compound  symmetry  system  functional  remark  result  observed
C4H10N2O4  P212121  at 8 GPa  r2SCAN+D3(BJ)  -  volume 6.4 Å³/atom  C4H10N2O4 (P212121) at ambient pressure: volume = 8.11 Å³/atom (diffraction)
AlPt2Ti  Fm-3m  -  DFT (PBEsol)  -  volume 15.0 Å³/atom  -
Cu2Se5Sr2Zr  C2/m  +3% uniaxial strain along [010]  GW (G0W0 from r2SCAN)  -  computed smallest direct gap 0.796 eV  -
Ca2SF2  P-3m1  -  hybrid DFT (HSE06)  -  electron effective mass 0.60 m_e  -
CTa2  I4/mcm  on the lattice of Ta2B  hybrid DFT (HSE06)  -  density of states within about 0.2 eV of the Fermi level 0.391 states/eV per atom  -
AgAlS2  P3m1  -  hybrid DFT (HSE06)  -  computed band gap 2.84 eV  AgAlS2 (chalcopyrite, I-42d): band gap = 3.13 eV
CoNbSn  P-62m  -  PET-OMat-S (machine-learned potential)  -  volume 16.6 Å³/atom  CoNbSn (F-43m): volume = 17.53 Å³/atom (diffraction)
VAgCd2  P4/mmm  -  DFT (PBEsol)  -  reflectance at 589 nm 66.60 %; refractive index at 589 nm 3.280; extinction coefficient at 589 nm 4.579; refractive index at 193 nm 0.677; extinction coefficient at 193 nm 1.862  -
ZrTa5B6  C2/m  +1% biaxial strain in the (001) plane  PET-MAD-S 1.6 (machine-learned potential)  -  energy relative to the unstrained cell 3.868 meV/atom; mean in-plane stress, positive in tension 4.789 GPa  -
Co2Pd3Mn4  C2/m  -  DFT (PBEsol)  -  magnetic moment 1.81 μB/atom  -
Br6C18  Fdd2  -  r2SCAN+D3(BJ)  without LO-TO splitting  highest zone-center phonon 2216 cm-1  -
Mo2NiSi2  C2/m  -1% uniaxial strain along [001]  PET-OMat-S (machine-learned potential)  -  volume 13.4 Å³/atom  -
Cu2HgGeS3Se  Cm  -  PET-OMAD-S (machine-learned potential)  -  volume 20.2 Å³/atom  -
Bi12HfO20  I23  -  DFT (PBEsol)  -  formation energy -1.43 eV/atom  -
CoIn3Ni2  P4/mmm  -  DFT-LDA  doubtful: it includes the strain energy of another functional's geometry  formation energy -0.06 eV/atom  -
FNaO2Se  P21/m  -  vdW-DF-cx  -  electron effective mass 2.12 m_e  -
InScSe2  C2/m  -  hybrid DFT (HSE06)  doubtful: it includes the strain energy of another functional's geometry  formation energy -1.32 eV/atom  -
B4SbAsP2  Pm  +3% shear strain between [010] and [001]  TASK  -  electron effective mass 0.29 m_e  -
CGaV2 MAX phase  -  -1% uniaxial strain along [1-100]  DFT (r2SCAN)  -  density of states within about 0.2 eV of the Fermi level 0.565 states/eV per atom; energy relative to the unstrained cell 1.126 meV/atom; uniaxial stress, positive in tension -3.065 GPa  -
VW2  I4/mmm  -  DFT (r2SCAN)  -  density of states within about 0.2 eV of the Fermi level 0.448 states/eV per atom; mean Fermi velocity 6.801 10⁵ m/s  -
ordered TiIn0.8Al0.2  P4/mmm  -  hybrid DFT (HSE06)  -  computed band gap 0.00 eV  -
C2GaPbSc4  P-6m2  -  DFT (PBEsol)  -  formation energy -0.62 eV/atom  -
BiClSe2Zn4  I4/mmm  -  MACE-MPA-0 (machine-learned potential)  -  formation energy -0.30 eV/atom  -
zircon GdO4V  -  +1.5% uniaxial strain along [110], other dimensions held  DFT (PBEsol)  -  mean distance to the nearest neighbour 1.820 Å; shortest distance from O to its first shell of neighbours 1.714 Å; longest distance from O to its first shell of neighbours 1.714 Å  -